Formula & Symmetry & Functional & Volume [Å³/atom] & experimental value \\
\hline
Sc2V5O8 & C222 & r²SCAN+U & 11 & - \\
AgBiHf₂O₆ & Pmc2₁, orthorhombic & DFT (r2SCAN) & 13 & - \\
Hf2Zr3Si5 & Cmcm & DFT (r2SCAN) & 17 & - \\
Mg₅SeS₄ & I4/m, tetragonal & r²SCANh & 18 & - \\
HgFe2Se4 & Fd-3m & r²SCAN+rVV10 & 23 & - \\
Tl₂CoPtF₆ & P4/mmm, tetragonal & r²SCAN+U & 15 & - \\
NaAgSnSe2 & P4/nmm & HSEsol & 23 & - \\
CsFeF₃ & C2/c, monoclinic & r²SCAN+U & 18 & CsFeF3 (P63/mmc): volume 16.31 Å³/atom (diffraction) \\
GdMgAg & P-62m & DFT (r2SCAN) & 24 & - \\
Ru₃BeSi₂ & I4/mmm, tetragonal & DFT (r2SCAN) & 12 & - \\
Zn₂In₂Te₅ & C2, monoclinic & DFT (r2SCAN) & 33 & - \\
LiFeSiO₄ & Pc, monoclinic & DFT-PBE & 13 & - \\